DFT results

| Crystal | Symmetry | Case | Theory | Remark | Result | measured |
|---|---|---|---|---|---|---|
| Al2Cr6O | #164 | - | PBEsol+DMFT | - | long-time d-shell moment in the paramagnet (maximum over sites) 0.538 Bohr magnetons; largest instantaneous d-electron local moment 2.113 Bohr magnetons; effective mass enhancement 1.617 | - |
| CuZn5SiO8 | #71 | - | GGA-PBEsol | - | density of states within about 0.4 eV of the Fermi energy 0.114 states/eV per atom; degree of spin polarisation around EF -10.71 % | - |
| Y2Ga4ScAlN8 | Amm2 | -1% uniaxial strain along [001] | BLYP | - | calculated bandgap energy 1.62 eV | - |
| WNbS2Se2 | #164 | - | r²SCAN+D3(BJ)-ATM | - | density of states within about 0.4 eV of the Fermi energy 0.365 states/eV per atom | - |
| GaFeInF6 | #5 | - | PET-OMat-S (machine-learned potential) | - | lowest zone-centre optic mode frequency (negative when imaginary) 50.92 1/cm | - |
| Mg2PN3 | Cmc21 | -1.2% biaxial strain in the (100) plane | HSE06 | - | unit cell dimension a 9.784 Å; b 5.573 Å; lattice parameter c 4.636 Å; crystal density 3.195 g/cm^3; average nearest-neighbor distance 1.769 Å; d_min(N–first shell) 1.610 Å | Mg2PN3 (Cmc21): a = 9.759, b = 5.635, c = 4.743 Å (diffraction, on the paper's own axes) |
| Zn2Cu9Ge | #123 | - | HISS | - | calculated bandgap energy 0.00 eV | - |
| Ti5Se6Te4 | #164 | - | rVV10 | - | lowest zone-centre optic mode frequency (negative when imaginary) 14.47 1/cm | - |
| Cu3Ni12Co | #123 | - | r²SCAN | - | density of states within about 0.4 eV of the Fermi energy 1.047 states/eV per atom; degree of spin polarisation around EF -67.66 %; Hill-averaged shear modulus GH 93.55 GPa; isotropic Young's modulus in the Voigt–Reuss–Hill (VRH) scheme 244.3 GPa; elastic constant C11 278.1 GPa; elastic constant C12 174.0 GPa | - |
| NiPt5 | #123 | ferromagnetically ordered | LDA | doubtful: it includes the strain energy of another functional's geometry | enthalpy of formation -0.02 eV atom⁻¹ | - |
| Ga5Sb2AsS3 | #25 | - | PET-OMAD-S (machine-learned potential) | without LO-TO splitting | highest phonon wavenumber at q = 0 (without LO–TO splitting) 402 1/cm | - |
| Cu3Pt4 | #146 | under uniaxial strain of -1.5% in the [1-100] direction, other dimensions fixed | PET-MAD-S 1.6 (machine-learned potential) | - | strain energy per atom 2.859 meV per atom; uniaxial stress (+ tensile, − compressive) -4.409 GPa | - |
| Ti2SiMoC4 | #156 | ε_biax = -3% in the (0001) plane, all other strains zero | HSE06 | - | density of states within about 0.4 eV of the Fermi energy 0.238 states/eV per atom | - |
| TiNb2Sr3O9 | #164 | - | GGA-PBEsol | without LO-TO splitting | highest phonon wavenumber at q = 0 (without LO–TO splitting) 739 1/cm | - |
| HoSb2O4Cl | P4/mmm | - | WC | - | net magnetic moment μ 0.50 μ_B/atom | - |
| Ti3TaC3 | Cmcm | +0.8% biaxial strain in the (010) plane | HSEsol+SOC | - | density of states within about 0.4 eV of the Fermi energy 0.295 states/eV per atom | - |
| YRu3Si2 | P6/mmm | -2% biaxial strain in the (10-10) plane | PET-MAD-S 1.6 (machine-learned potential) | - | cell volume per atom 15.5 Å^3/atom | - |
| Bi3SbV4O16 | #3 | (100) biaxial strain, ε = +0.8% | r²SCAN | - | CBM effective mass 1.55 m₀ | - |
| GaNiCr4S8 | #216 | - | MACE-MPA-0 (machine-learned potential) | - | K0 71 GPa | - |
| In9GaPb2 | P4/mmm | +0.5% biaxial strain in the (010) plane | BEEF-vdW | - | density of states within about 0.4 eV of the Fermi energy 0.503 states/eV per atom; strain energy per atom 0.331 meV per atom; mean biaxial stress (tension positive) 0.327 GPa | - |
| Hg5Se4Te | #160 | in the unit cell of Cd5Se4Te | HSE06 | - | calculated bandgap energy 0.00 eV | - |
| Ni2CoMn | #47 | (001) biaxial strain, ε = -1.5% | GGA-PBEsol | - | cell volume per atom 10.4 Å^3/atom | - |
| HfSiSe (hafnium silicon selenide) | #129 | (100) biaxial strain, ε = +2% | LDA | - | mean biaxial stress (tension positive) 4.337 GPa | - |
| AlPt2Nb | #225 | - | GGA-PBEsol | without LO-TO splitting | highest phonon wavenumber at q = 0 (without LO–TO splitting) 241 1/cm | - |